According to SevenNet-0 (machine-learned potential), LaH2F (P6/mmm) (uniaxially strained by +1.6% along [11-20]) has a volume of 18 Å³ per atom.

At the r²SCAN+rVV10 level, Co3NiSi4 (R3) shows a volume of 11 Å³ per atom.

At the PBEsol level, Cs2RbI3 (I4/mmm) shows a volume of 54 Å³ per atom.

At the PET-OMAD-S (machine-learned potential) level, 2H-gallium phosphide (uniaxially strained by +2.4% along [11-20]) shows a volume of 20 Å³ per atom. Experiment gives unstrained GaP (F-43m) a volume of 20.24 Å³/atom (diffraction).